Calculations on Be2 Ge1 O7 V2 (#113) with PBE+U yield a net spin moment of 0.00 Bohr magnetons per atom.

With PET-OMAD-S (machine-learned potential), we obtain for Al2 In1 N6 Sc3 (#8) a formation enthalpy of -1.33 eV atom⁻¹.

With PBE+D3(BJ), we obtain for LaSbN2I2 (Pmm2) (remark: doubtful: the average over energy may be far from the value at the Fermi level itself, and can even change the other way) a density of states N(E) averaged over approximately EF ± 0.2 eV of 0.289 states/eV per atom.

Calculations on Al2 Ga1 N4 Sc1 (#111) (at 10 GPa) with GGA-PBEsol yield a unit cell dimension a of 4.433 angstrom, a unit-cell parameter c of 4.494 angstrom, a density of 4.224 g/cm3, an average nearest-neighbor distance of 1.905 angstrom, a shortest N–neighbor distance in the first coordination shell of 1.880 angstrom and a distance from nitrogen to the furthest atom in its first coordination sphere of 2.021 angstrom.

Experiment gives NaCoO2 (O3 three-layer trigonal, R-3m) at ambient pressure a = 2.889, c = 15.609 Å (single crystal, hexagonal setting, single-crystal diffraction). With GGA-PBE, we obtain for α-sodium cobalt oxide (at 15 GPa) a unit cell dimension a of 2.858 angstrom, a unit-cell parameter c of 14.97 angstrom, a density of 5.359 g/cm3, an average nearest-neighbor distance of 1.998 angstrom, a shortest O–neighbor distance in the first coordination shell of 1.916 angstrom and a distance from oxygen to the furthest atom in its first coordination sphere of 1.916 angstrom.

Calculations on As1 B2 Ga2 N3 (#25) (at 3 GPa) with LDA (remark: doubtful: the gap is so narrow that the bands may be inverted) yield a CBM effective mass of 0.13 mₑ.

Calculations on Ga1 In1 O4 Zn1 (#160) (at the lattice parameters of GaCdInO₄) with LDA yield a mh* (harmonic average over directions) of 0.898 mₑ.

Calculations on Ge1 Se8 Si2 Sn1 (#143) with r²SCAN yield a volume per atom of 37.1 A^3/atom.

Calculations on Cr1 F7 Mg1 Tl2 (#46) with PBE+U yield a formation enthalpy of -2.92 eV atom⁻¹.

Calculations on Pb5S4Se (I4/mmm) with GGA-PBE yield a volume per atom of 27.7 A^3/atom.

With PW91, we obtain for Bi1 Cr4 Li1 O8 (#119) a net spin moment of 0.00 Bohr magnetons per atom.

With LAK, we obtain for CoTe (P63/mmc) (on the lattice of CrTe) a net spin moment of 1.17 Bohr magnetons per atom.

Calculations on Mg1 S1 Se1 Zn1 (#156) with LDA yield a mh* (harmonic average over directions) of 0.431 mₑ.

With vdW-DF-cx, we obtain for AlB2-type ScZn₂ (at 3 GPa) (remark: without LO-TO splitting) a highest Γ-point phonon frequency of 231 cm^-1.

With EAM (force field), we obtain for Al1 Co1 Cu1 (#216) (under biaxial strain of +1.5% in the (111) plane, other dimensions fixed) an E(ε) − E(0) of 4.864 meV/atom and a mean in-plane stress (negative in compression) of 3.296 GPa.

With rVV10, we obtain for Sr2TiFeO6 (P4/mmm) a density of states N(E) averaged over approximately EF ± 0.2 eV of 0.199 states/eV per atom, a spin polarization around the Fermi energy of -59.76 % and a largest on-site spin moment of 2.691 μ_B.

With GGA-PBEsol, we obtain for H2 Na1 O2 Rb1 (#6) a formation enthalpy of -1.31 eV atom⁻¹.

With PBE+U, we obtain for Ag4MnVO6 (C2/c) a net spin moment of 0.33 Bohr magnetons per atom.

Calculations on Fe1 Ni5 Pd1 Re1 (#123) with PW91 yield a net spin moment of 0.56 Bohr magnetons per atom.

With PW91, we obtain for TiAl2 (Cmmm) (-2.4% uniaxial strain along [100]) a density of states N(E) averaged over approximately EF ± 0.2 eV of 0.425 states/eV per atom.

With rev-vdW-DF2, we obtain for FeWS3Se (P3m1) (at 1 GPa) a unit cell dimension a of 3.214 angstrom, a unit-cell parameter c of 11.56 angstrom, a density of 6.657 g/cm3, an average nearest-neighbor distance of 2.367 angstrom, a shortest Fe–neighbor distance in the first coordination shell of 2.267 angstrom and a distance from iron to the furthest atom in its first coordination sphere of 2.268 angstrom.

Calculations on Hf1 O8 Ti2 W1 (#21) with GGA-PBEsol yield a unit cell dimension a of 5.518 angstrom, a b lattice parameter of 9.743 angstrom, a unit-cell parameter c of 5.516 angstrom, a density of 6.564 g/cm3, an average nearest-neighbor distance of 1.962 angstrom and a shortest Ti–neighbor distance in the first coordination shell of 1.952 angstrom.

Calculations on Na6BiSbO8 (P2) (-3% biaxial strain in the (100) plane) with GGA-PBEsol yield a unit cell dimension a of 5.625 angstrom, a b lattice parameter of 6.457 angstrom, a unit-cell parameter c of 5.663 angstrom, a density of 5.090 g/cm3, an average nearest-neighbor distance of 2.124 angstrom and a shortest O–neighbor distance in the first coordination shell of 1.954 angstrom.

Calculations on tetragonal BaO2 (I4/mmm) (+1.5% uniaxial strain along [110]) with HSE06@PBE yield a calculated energy band gap of 3.86 eV.

Calculations on Ge2 Ni1 Pd2 Si1 (#115) (biaxially strained by -2.4% in the (001) plane) with GGA-PBEsol yield a volume per atom of 14.1 A^3/atom.

Calculations on Hf1 N2 W1 (#187) (biaxially strained by +4.5% in the (0001) plane) with r²SCAN yield a density of states N(E) averaged over approximately EF ± 0.2 eV of 0.373 states/eV per atom, a Fermi velocity averaged over the Fermi surface of 3.531 10⁵ m/s, an E(ε) − E(0) of 73.58 meV/atom and a mean in-plane stress (negative in compression) of 22.26 GPa.

With GGA-PBEsol, we obtain for Cl1 F2 N1 Ti2 (#47) ([010] axis strained by -3%, remaining dimensions unchanged) an average nearest-neighbor distance of 2.033 angstrom, a shortest F–neighbor distance in the first coordination shell of 1.911 angstrom and a distance from fluorine to the furthest atom in its first coordination sphere of 1.911 angstrom.

In the lab, unstrained CoCrO4 (Cmcm) shows a volume of 11.92 Å³/atom (diffraction). Calculations on cobaltous chromate (CoCrO₄) (#63) (biaxially strained by +1.6% in the (010) plane) with MACE-MPA-0 (machine-learned potential) yield a volume per atom of 13.0 A^3/atom.

Calculations on sodium ferrate(VI) (Na₂FeO₄) (#63) (biaxially strained by -2.4% in the (001) plane) with GGA-PBE yield a net spin moment of 0.29 Bohr magnetons per atom.

Calculations on K6 Te4 Zn1 (#186) with PET-MAD-S 1.6 (machine-learned potential) yield an incompressibility of 16 GPa.

With GGA-PBEsol, we obtain for As1 Br1 In1 Tl1 (#69) (biaxially strained by +2% in the (100) plane) a DOS at EF of 0.174 states/eV per atom, an E(ε) − E(0) of 1.900 meV/atom and a mean in-plane stress (negative in compression) of 0.733 GPa.

With r²SCAN, we obtain for O3 Ru1 Ti1 (#148) a density of 6.263 g/cm3, an average nearest-neighbor distance of 1.992 angstrom, a unit cell dimension a of 5.272 angstrom, a unit-cell parameter c of 13.02 angstrom and a minimum nearest-neighbour distance for Ru of 2.086 angstrom.